First-principles data

| compound | space group | case | experiment | method | remark | result |
|---|---|---|---|---|---|---|
| tetragonal MnPd8 | #139 | magnetic moments reversed on every other (101) plane | - | PBEsol | - | DOS within ~0.4 eV of E_F 1.291 states/eV per atom; largest on-site spin moment 3.870 μ_B |
| triclinic C18H10F3NO6S4 | #2 | at 2 GPa | C18H10F3NO6S4 (P-1) at ambient pressure: volume 11.74 Å³/atom (300 K, diffraction) | PET-OMat-S+D3(BJ) (machine-learned potential) | - | cell volume per atom 10 Å³ per atom |
| tetragonal Sr2FeIr4Ge3 | #115 | uniaxially strained by +0.75% along [110] | - | PBEsol | - | DOS within ~0.2 eV of E_F 0.575 states/eV per atom; spin polarisation near the Fermi level -33.53 %; largest on-site spin moment 2.728 μ_B; elastic strain energy 0.443 meV/atom; uniaxial stress (+ tensile, − compressive) 1.113 GPa |
| rhombohedral BaBiO3 | R-3 | - | volume 16.58 Å³/atom (diffraction) | HSE06 | - | cell volume per atom 16 Å³ per atom |
| hexagonal MoPd5 | #189 | - | - | EAM (force field) | - | cell volume per atom 15 Å³ per atom |
| orthorhombic LuHfNi2Ga4 | #38 | - | - | MACE-MPA-0 (machine-learned potential) | - | min. optical phonon freq. at Γ (imag. as negative) 82.81 cm^-1 |
| cubic ZrFeRhTl | #216 | - | - | MACE-MPA-0 (machine-learned potential) | - | cell volume per atom 17 Å³ per atom |
| rhombohedral Pb2CdSnSe4 | #160 | - | - | MS-B86bl | doubtful | electron effective mass m* 0.15 m_e |
| monoclinic H4CoO2F2 | #12 | - | - | r2SCAN+rVV10 | - | cell volume per atom 8 Å³ per atom |
| WCl3 | Pm-3m | - | - | WC | - | cell volume per atom 26 Å³ per atom |
| Co4PdCu | P-6 | +1.6% uniaxial strain along [11-20] | - | TM | - | DOS within ~0.2 eV of E_F 0.845 states/eV per atom; spin polarisation near the Fermi level -66.75 %; largest on-site spin moment 1.823 μ_B |
| L10 iron platinum | - | at 8 GPa | FePt (L1_0, P4/mmm) at ambient pressure: magnetic anisotropy constant 6.6 MJ/m³ (uniaxial Ku) | WC | doubtful: differences from other cells or methods may come from unequal k-meshes, smearings or other settings | E_MAE (easy axis > 0) 1.513 meV/atom; magnetocrystalline anisotropy constant K (K > 0 for an easy axis) 18.45 MJ/m³ |